Computed values

ScMgRbN2 (space group P-4m2) by DFT (PBE) (remark: without LO-TO splitting) => maximum zone-center phonon frequency (no LO-TO splitting) 486 cm^-1
GaSr2SbO6 (space group P4/mcc) by DFT (PBEsol) => volume per atom 12.3 Å3/atom
CoNi3 (space group Cmmm), -2% biaxial strain in the (001) plane by vdW-DF-cx => density of states N(E) averaged over approximately EF ± 0.2 eV 1.368 states/eV per atom, average electron speed at the Fermi level 2.423 10⁵ m/s, spin polarisation in the vicinity of the Fermi level -77.60 %, maximum atom-resolved spin moment 1.618 μB; vs measured: unstrained CoNi3 (alloy, Fm-3m): ordered moment 1.9 μB (for Co, neutron diffuse scattering)
NbTaSc2O8 (space group I-4), biaxially strained by -1% in the (001) plane by DFT (r2SCAN) => unit cell dimension a 4.945 Å, c-axis length 10.55 Å, density ρ 6.331 g/cm3, mean nearest-neighbor separation 1.925 Å, shortest Ta–neighbor distance in the first coordination shell 1.886 Å, longest Ta bond length in the first coordination shell 1.886 Å
ThCr2Si2-type Cu2BaS2 by PET-OMat-S (machine-learned potential) => G_VRH 32.08 GPa, Hill Young's modulus EH 83.38 GPa, stiffness matrix element C11 131.4 GPa, stiffness matrix element C12 34.52 GPa, stiffness matrix element C13 43.57 GPa, stiffness matrix element C33 117.4 GPa
InSc3YN5 (space group Imm2), under 15 GPa by DFT (r2SCAN) => longest N bond length in the first coordination shell 2.339 Å, ΔV/V -6.479 %
SnTi2Ba3O9 (space group Cmmm), shear strain of +2.25% between the [010] and [100] directions by PBE+U => computed VBM–CBM gap 2.56 eV
SnTaSe4, free-standing 2D crystal, under an in-plane biaxial strain of +1.2% by PET-OMat-S (machine-learned potential) => ΔE vs. the undeformed cell 2.282 meV per atom, average in-plane stress (tensile positive) 0.731 N/m
Al2Ni9Gd (space group R-3m) by PBE+U => total magnetic moment per atom 0.45 Bohr magnetons per atom
V3MgLi2O8 (space group P31c) by DFT (r2SCAN) => total magnetic moment per atom 0.21 Bohr magnetons per atom
Ti4Zr3N7 (space group Immm) by PET-OMat-S (machine-learned potential) => ΔHf -1.75 eV atom⁻¹
TiHf3S8, free-standing 2D crystal, under an in-plane biaxial strain of -1% by DFT (PBE) => electron affinity (EA) 5.56 eV
matlockite-type SrFBr, ε_[110] = -3%, uniaxial by DFT (PBE) (remark: doubtful) => c-axis length 7.849 Å, ⟨ε⊥⟩ 1.751 %; vs measured: unstrained SrFBr (P4/nmm): a = 4.217, c = 7.337 Å
KLiMn3O7 (space group Fmmm) by PBE+U => total magnetic moment per atom 0.75 Bohr magnetons per atom
SmV2Ga2Al8 (space group Cmcm) by DFT (PBE) => ΔHf -0.20 eV atom⁻¹
WZrCB (space group R3m), shear strain of +2.25% between the [0001] and [1-100] directions by PET-OMat-S (machine-learned potential) => ΔE vs. the undeformed cell 4.086 meV per atom, shearing stress (τ) 4.873 GPa
In2SeS (space group R3m) by PET-MAD-S 1.6+D3(BJ) (machine-learned potential) (remark: without LO-TO splitting) => maximum zone-center phonon frequency (no LO-TO splitting) 276 cm^-1
stishovite (silicon(IV) oxide) by MACE-MPA-0 (machine-learned potential) => ΔHf -2.78 eV atom⁻¹; vs measured: formation enthalpy -874.4 kJ/mol (stishovite, 298 K)
AlGa3N4 (space group P3m1), ε_[0001] = -1%, uniaxial by DFT (PBE) => ΔE vs. the undeformed cell 1.229 meV per atom, uniaxial stress σ (positive in tension) -3.312 GPa
hP12-tungsten diboride, (10-10) plane strained biaxially by -2.4%, remaining dimensions unchanged by DFT (r2SCAN) => mean nearest-neighbor separation 1.906 Å, shortest W–neighbor distance in the first coordination shell 2.177 Å, longest W bond length in the first coordination shell 2.338 Å
baddeleyite-type TiO2 (space group P21/c) by DFT (PBEsol) => average of the 7 shortest interatomic distances from the Ti site 2.014 Å
Al2ScLaO6 (space group I-42m) by DFT (PBEsol) => min. optical phonon freq. at Γ (imag. as negative) -209.1 cm^-1
Ni3PtCo3Fe (space group P4mm), ε_[001] = +1%, uniaxial by EAM (force field) => ΔE vs. the undeformed cell 0.222 meV per atom, uniaxial stress σ (positive in tension) 0.645 GPa
In2CuNi3 (space group P-6m2) by MACE-MPA-0 (machine-learned potential) => ΔHf 0.00 eV atom⁻¹
L12 Ir3Zr (space group Pm-3m), biaxially strained by +0.5% in the (001) plane by DFT (LDA) => density of states N(E) averaged over approximately EF ± 0.2 eV 0.725 states/eV per atom, average electron speed at the Fermi level 4.973 10⁵ m/s
HfTiN (space group Pmn21) by DFT (PBE) => Fermi-level density of states 0.470 states/eV per atom
ZnCd3Se4 (space group Pm), under 4 GPa by Stillinger-Weber (force field) => min. optical phonon freq. at Γ (imag. as negative) 73.17 cm^-1
tin(IV) oxide (SnO2) (space group P3221) by DFT (PBE) (remark: without LO-TO splitting) => maximum zone-center phonon frequency (no LO-TO splitting) 753 cm^-1; vs measured: SnO2 (rutile, P42/mnm): highest zone-centre phonon 779.2 cm⁻¹ (powder, Raman)
Sn2CsAsBr2 (space group P-6m2) by hybrid DFT (HSE06) (remark: doubtful: the step to a band edge, which was taken from another method's bands, may not hold here) => computed VBM–CBM gap 0.00 eV
Zn3CdS2Se2 (space group Cmm2), biaxially strained by +1.6% in the (100) plane by PBEsol+D3 => directionally averaged hole effective mass (harmonic mean) 0.295 m_e, ΔE vs. the undeformed cell 4.171 meV per atom, mean biaxial stress (tension positive) 1.881 GPa
Zr2Si3C5 (space group P3m1) by PET-OMat-S (machine-learned potential) => G_VRH 49.88 GPa, Hill Young's modulus EH 135.8 GPa, stiffness matrix element C11 305.2 GPa, stiffness matrix element C12 82.14 GPa, stiffness matrix element C13 82.85 GPa, stiffness matrix element C33 365.6 GPa
Li2Mn3GaO8 (space group R-3m), +1.5% shear strain between [11-20] and [0001] by DFT (r2SCAN) => density of states N(E) averaged over approximately EF ± 0.4 eV 0.215 states/eV per atom, spin polarisation in the vicinity of the Fermi level -64.39 %, maximum atom-resolved spin moment 2.565 μB, ΔE vs. the undeformed cell 0.549 meV per atom, shearing stress (τ) 1.077 GPa